DFT-LDA gives the (11$\bar{2}$0) surface plane of rhombohedral Ga$_{5}$N$_{2}$P$_{2}$As (space group R3m) (thickness t = 7.2 Å) an ionization energy of 5.43 eV.
DFT-LDA gives the (100) surface plane of orthorhombic TaNbO$_{5}$ (space group Pmn2$_{1}$) (thickness t = 7.6 Å) an ionization energy of 6.76 eV.
DFT (PBEsol) predicts that the (110) surface plane of zincblende SiGe (11.7-Å-thick slab passivated with hydrogen) has an ionization energy of 4.45 eV.
In the lab, GaS (P63/mmc) shows an ionisation energy of 6.5 eV (ultraviolet photoemission in ultrahigh vacuum). revPBE+D3 predicts that a two-dimensional (2D) nanosheet of 2H-GaS (number of layers: 2) has an ionization energy of 5.75 eV.
DFT-LDA predicts that a two-dimensional (2D) nanosheet of tetragonal PbSnO$_{2}$ (space group P4mm) (number of layers: 3) (remark: doubtful) has an ionization energy of 5.65 eV.
DFT-LDA predicts that the (100) surface plane of tetragonal Y$_{2}$ScInN$_{4}$ (space group I4/mmm) (thickness t = 4.8 Å) has an ionization energy of 3.41 eV.
DFT (PBE) gives the (010) surface plane of baddeleyite-type HfO$_{2}$ (thickness t = 10.4 Å) an ionization energy of 3.68 eV.
PBE+D3 predicts that the (001) surface plane of K2NiF4-type Ba$_{2}$PbO$_{4}$ (thickness t = 6.6 Å) has an ionization energy of 3.77 eV.
DFT (PBEsol) predicts that the (100) surface of SbGa2P2As (space group Imm2) (3.9 Å film) has an ionization energy of 5.02 eV.
optB88-vdW predicts that the (11-20) surface of Pb2SSe (space group P3m1) (6.3 Å film) has an ionization energy of 4.74 eV.
When the (110) surface of GaSb (F-43m) is measured, the ionisation energy is 4.79 eV (single crystal, (110) face, 1x1 surface). rev-vdW-DF2 predicts that the (110) surface of zinc-blende GaSb (space group F-43m) (4.4 Å film) has an ionization energy of 4.94 eV.
revPBE+D3(BJ) gives a two-dimensional (2D) nanosheet of rhombohedral Sb$_{2}$Se$_{2}$Te (space group R$\bar{3}$m) (1L) an ionization energy of 5.28 eV.
DFT (PBEsol) gives the (001) surface of CaSeO4 (space group I41/a) (5.8 Å film) an ionization energy of 7.56 eV.
optB88-vdW predicts that a two-dimensional (2D) nanosheet of hexagonal WSTe (space group P6$_{3}$mc) (1L) (remark: doubtful) has an ionization energy of 4.45 eV.
In the lab, the (110) surface of InSb (F-43m) shows an ionisation energy of 4.77 eV (single crystal, (110) face, 300 K, p-type, 5e14 cm-3, photoelectric emission). r2SCAN meta-GGA predicts that the (110) surface plane of zincblende InSb (space group F$\bar{4}$3m) (thickness t = 9.3 Å) has an ionization energy of 4.79 eV.
DFT (PBE) gives the (10$\bar{1}$0) surface plane of trigonal Zr$_{2}$VN$_{3}$ (space group P$\bar{3}$m1) (thickness t = 5.4 Å) (remark: doubtful) an ionization energy of 2.88 eV.
DFT (PBE) gives the (001) surface of SrZrO3 (space group Pnma) (8.7 Å film) an ionization energy of 5.69 eV.
PBE+D3(BJ) gives the (11$\bar{2}$0) surface plane of trigonal LaAgZnAs$_{2}$ (space group P3m1) (thickness t = 6.4 Å) an ionization energy of 3.81 eV.
DFT (PBEsol) gives a two-dimensional (2D) nanosheet of SnSb$_{2}$Te$_{4}$ an ionization energy of 4.88 eV.
DFT-LDA predicts that a sheet of WMoS4 (space group Pm) (1 layer) has an ionization energy of 6.05 eV.
DFT (PBE) gives the neutral Te vacancy (VTe) in a sheet of InGaSeTe (calculated in a cell of 36 atoms) (remark: doubtful) an ionization energy of 5.11 eV.
In the lab, Na3Sb (P63/mmc) shows an ionisation energy of 3.1 eV (film, photoelectric threshold energy, photoemission threshold). HSE06@PBE predicts that the (0001) surface plane of hexagonal Na$_{3}$Sb (thickness t = 14.3 Å) has an ionization energy of 3.14 eV.
DFT (PBE) predicts that the (11$\bar{2}$0) surface plane of rhombohedral LuGaO$_{3}$ (space group R3c) (thickness t = 8.1 Å) has an ionization energy of 6.32 eV.
As measured, GaSe (P-6m2) has an ionisation energy of 5.4 eV (ultraviolet photoemission in ultrahigh vacuum). HSE06@PBE predicts that a two-dimensional (2D) nanosheet of beta-GaSe (space group P6$_{3}$/mmc) (number of layers: 4) has an ionization energy of 5.62 eV.
DFT (PBE) gives the (110) surface of YScN2 (space group P4/mmm) (7.0 Å film) an ionization energy of 3.09 eV.
vdW-DF-cx gives a sheet of In4ICl3 (remark: doubtful) an ionization energy of 4.92 eV.
As measured, CdS (P63mc) has an ionisation energy of 7.21 eV. r2SCAN+D3(BJ) predicts that the (11$\bar{2}$0) surface plane of hexagonal CdS (space group P6$_{3}$/mmc) (thickness t = 7.6 Å) has an ionization energy of 6.51 eV.
rev-vdW-DF2 predicts that a two-dimensional (2D) nanosheet of trigonal MoSeTe (space group P$\bar{3}$m1) (1L) (remark: doubtful) has an ionization energy of 4.99 eV.
PBE+U predicts that the (110) surface of chalcopyrite CuGaSe2 (space group I-42d) (8.0 Å film) has an ionization energy of 5.73 eV.
r2SCAN meta-GGA predicts that a sheet of Bi2Sb2Te5Se (remark: doubtful) has an ionization energy of 5.28 eV.
DFT (PBEsol) predicts that the (11$\bar{2}$0) surface plane of trigonal In$_{2}$AlSb$_{2}$As (space group P3m1) (thickness t = 6.6 Å) has an ionization energy of 4.82 eV.
optB88-vdW predicts that a two-dimensional (2D) nanosheet of ZnGa$_{2}$P$_{2}$I$_{2}$ has an ionization energy of 5.60 eV.